At the DFT-r2SCAN level, Mn3Zn (space group I4/mmm, #139) shows a density of electronic states g(E) within roughly 0.2 eV on either side of the Fermi level of 0.735 states/eV per atom, a Fermi-surface average of vF of 3.576 10⁵ m/s, a spin polarization around the Fermi energy of -51.97 % and a largest single-site spin moment (m_max) of 3.291 μB.

According to r2SCAN+D4, Al (at 1.5 GPa) has a density of electronic states g(E) within roughly 0.2 eV on either side of the Fermi level of 0.337 states/eV per atom and a Fermi-surface average of vF of 15.45 10⁵ m/s.

According to AM05, Ba2TiNbO6 (space group P4/mmm, #123) (at 10 GPa) has a density of electronic states g(E) within roughly 0.2 eV on either side of the Fermi level of 0.183 states/eV per atom.

At the SCAN level, Ta2VRu3Si3 (space group Amm2, #38) (at the lattice parameters of Zr2VRu3Si3) shows a density of electronic states g(E) within roughly 0.2 eV on either side of the Fermi level of 0.654 states/eV per atom, a spin polarization around the Fermi energy of 22.66 % and a largest single-site spin moment (m_max) of 1.784 μB.

At the DFT-PBE level, PtPdNi2Si4 (space group Pm, #6) shows a density of electronic states g(E) within roughly 0.2 eV on either side of the Fermi level of 0.300 states/eV per atom.

At the rVV10 level, Pd (space group Fm-3m) shows a density of electronic states g(E) within roughly 0.2 eV on either side of the Fermi level of 2.404 states/eV per atom, a Fermi-surface average of vF of 2.689 10⁵ m/s, a G_VRH of 40.08 GPa, a VRH Young's modulus of 111.1 GPa, an elastic constant C11 of 190.0 GPa and an elastic constant C12 of 147.5 GPa. When it is measured, the shear modulus is 43 GPa (polycrystal), the Young's modulus is 112 GPa (in tension), the C11 is 234.1 GPa (0 K, low-temperature limit) and the C12 is 177.1 GPa (single crystal, 293 K, ultrasonic).

At the DFT-PBE level, TiW2 (space group Cmmm) (-0.75% biaxial strain in the (001) plane) shows a density of electronic states g(E) within roughly 0.2 eV on either side of the Fermi level of 0.959 states/eV per atom, a strain energy of 2.148 meV per atom and a half-trace of the in-plane stress tensor (compression negative) of -2.612 GPa.

At the DFT-r2SCAN level, TiYO3 (space group P3m1, #156) (at 10 GPa) shows a density of electronic states g(E) within roughly 0.2 eV on either side of the Fermi level of 0.326 states/eV per atom, a spin polarization around the Fermi energy of 100 % and a largest single-site spin moment (m_max) of 0.912 μB. When TiYO3 (Pnma) at ambient pressure is measured, the ordered moment is 0.77 μB (powder, for Ti, low temperature, neutron diffraction).